Calculated properties

compound & symmetry & method & cell volume per atom [Å^3/atom] & experimental value \\
\hline
cubic MnSi & No. 221 & r2SCAN & 10.6 & MnSi (P213): volume 11.82 Å³/atom (diffraction) \\